Simulation summary

At the r2SCAN meta-GGA level, a (110) film of Cs2Rh2NiS4 (about 8 Å thick (on the ordered crystal's own axes), with O for the outermost S) shows a net magnetic moment of 0.1 μB per atom. At the DFT-LDA level, a two-dimensional crystal of Sb2CrS6 (C2/m) (2 layers) shows a net magnetic moment of 0.2 μB per atom. According to GGA-PBEsol, the (110) surface of Fe4Pt (I4/m) (9.2 Å film) has a net magnetic moment of 2.3 μB per atom. At the HSE06 hybrid DFT level, Co2Ge (Pnma) (remark: doubtful: the cells may be in different spin or electronic states, so their differences needn't come from the stated change) shows a net magnetic moment of 0.9 μB per atom. At the SCAN+rVV10 level, the (100) surface plane of CuNiCo (P4/nmm) (3.7 Å film) shows a net magnetic moment of 0.9 μB per atom. According to GGA-PBEsol, Ni9Pd3CoMn2 (Cm) has a net magnetic moment of 0.9 μB per atom. According to HISS, the (0001) surface of NiGeO3 (R-3) (18.2 Å film) has a net magnetic moment of 0.4 μB per atom. At the optB86b-vdW level, MoNb2ZrS8 (Pmm2) (remark: doubtful: a missing or small moment may come from starting with too little spin, or none) shows a net magnetic moment of 0.0 μB per atom. At the HSE06 hybrid DFT level, the (311) surface plane of PtMn3 (Pm-3m) (6.5 Å film) (remark: doubtful: the result may owe much to the strain of another method's geometry) shows a net magnetic moment of 3.2 μB per atom. According to PBEsol+U, AmCl3 (P63/m) has a net magnetic moment of 1.5 μB per atom. At the GGA-PBEsol level, CoPt3 (Pm-3m) shows a net magnetic moment of 0.7 μB per atom. In the lab, CoPt3 (Pm-3m) shows a saturation moment per atom of 0.61 μB. At the GGA-PBEsol level, a (10-10) thin film of Pd5Mo (about 8 Å thick ({11-20} on the underlying hexagonal axes), with Ni for the outermost Pd) (remark: doubtful) shows a net magnetic moment of 0.1 μB per atom.